1. ordered TiPtGe₀.₅Si₀.₅ (space group R3m, no. 160), -2.25% uniaxial strain along [0001], other dimensions held: AM05 calculated minimum direct energy gap 1.156 eV
2. NbVW (space group P-3m1): HISS (remark: doubtful: it relaxed to a cell whose proportions differ from the given one's by over 8%) transverse sound velocity vt of the polycrystalline aggregate 2.451 km/s, Debye characteristic temperature from elastic data 329.3 K
3. CuSn2GaO4 (space group C2/m), +3% uniaxial strain along [001]: r2SCAN (remark: without LO-TO splitting) highest Γ-point phonon frequency 645 cm^-1
4. MoRu2RhAl2 (space group P4mm): PBEsol DOS within ~0.2 eV of EF 0.569 states/eV per atom, G_Hill 112.6 GPa, Young's modulus E in the Hill approximation 292.6 GPa, elastic stiffness c11 391.3 GPa, elastic stiffness c12 125.4 GPa, elastic stiffness c13 213.1 GPa
5. rhombohedral BaTiO₃, -0.8% biaxial strain in the (11-20) plane: rigid-ion Morse (force field) (remark: doubtful) mean atomic volume 12.7 Å^3/atom; vs experiment: unstrained BaTiO3 (R3m): volume 12.83 Å³/atom (diffraction)
6. ZrTaSi (space group P-62m, no. 189): MACE-MPA-0 (machine-learned potential) (remark: without LO-TO splitting) highest Γ-point phonon frequency 449 cm^-1
7. ordered PbHf₀.₅Ti₀.₅O₃ (space group Imm2, no. 44), at 4 GPa: PBEsol lattice parameter a 5.340 angstrom, b lattice parameter 5.336 angstrom, lattice constant c 9.526 angstrom, density ρ 9.014 g cm⁻³, average nearest-neighbour interatomic distance 2.035 angstrom, shortest O nearest-neighbour distance 1.852 angstrom
8. Ni3Co4Ge2 (space group P-3m1): PBEsol mean atomic volume 10.9 Å^3/atom
9. LiCu₂Sb₂ (space group I4/mmm, no. 139): r2SCAN DOS within ~0.2 eV of EF 0.215 states/eV per atom
10. B₅N₂P₂As (space group I-4m2, no. 119), at 2.5 GPa: BEEF-vdW (remark: without LO-TO splitting) highest Γ-point phonon frequency 926 cm^-1
11. MgAl₂Se₄ (space group I-42m, no. 121), +1.5% biaxial strain in the (001) plane: r2SCAN static dielectric constant ε0 7.5
12. Fe₃CoNi₂Zn₂N₂ (space group Fmmm, no. 69): PBEsol net magnetization 0.61 Bohr magnetons per atom